{"compound": "NaSb", "space_group": "P2_1/c", "method": "DFT (r2SCAN)", "formation energy [eV per atom]": -0.46, "experimental value": "formation enthalpy = -66.11 kJ/mol, or -0.3426 eV/atom (selected value of Hultgren et al.)"}
{"compound": "InNa7S3", "space_group": "P-3m1", "method": "r2SCAN+rVV10", "formation energy [eV per atom]": -1.02}
{"compound": "hexagonal lanthanum oxysulfide", "space_group": "P-3m1", "method": "r2SCAN+rVV10", "formation energy [eV per atom]": -3.50, "experimental value": "formation enthalpy = -1724 kJ/mol, or -3.573 eV/atom (powder, average of compiled experimental values)"}
{"compound": "Rb3H2(OH)", "space_group": "Pm", "method": "r2SCAN+rVV10", "formation energy [eV per atom]": -0.76}
{"compound": "AlTi3B4", "space_group": "P-6m2", "method": "DFT (r2SCAN)", "formation energy [eV per atom]": -0.94}
{"compound": "Ni2FeP2", "space_group": "C2/m", "method": "DFT (r2SCAN)", "formation energy [eV per atom]": -0.20}
{"compound": "Ni2SrP4", "space_group": "Fddd", "method": "DFT (r2SCAN)", "formation energy [eV per atom]": -0.73}
{"compound": "BeWB", "space_group": "P-6m2", "method": "DFT (r2SCAN)", "formation energy [eV per atom]": -0.28}
{"compound": "W3NaO9", "space_group": "Cmmm", "method": "r2SCAN+rVV10", "formation energy [eV per atom]": -2.35}
{"compound": "GaHgAgSe3", "space_group": "C222_1", "method": "r2SCAN+rVV10", "formation energy [eV per atom]": -0.42}
{"compound": "ZnAuCs", "space_group": "P4/nmm", "method": "DFT (r2SCAN)", "formation energy [eV per atom]": -0.24}
{"compound": "RbVCl3F3", "space_group": "R3m", "method": "r2SCAN+rVV10", "formation energy [eV per atom]": -2.31}